First-principles data

PET-MAD-S 1.6 (machine-learned potential) gives cinnabar-type HgTe ((0001)-plane biaxial strain: +0.75%) (remark: without LO-TO splitting) a top optical phonon of 181 cm-1. Experimentally, HgTe (zinc blende, F-43m) has a highest zone-centre phonon of 116 cm⁻¹ (film, 1.5 K, resonant Raman scattering).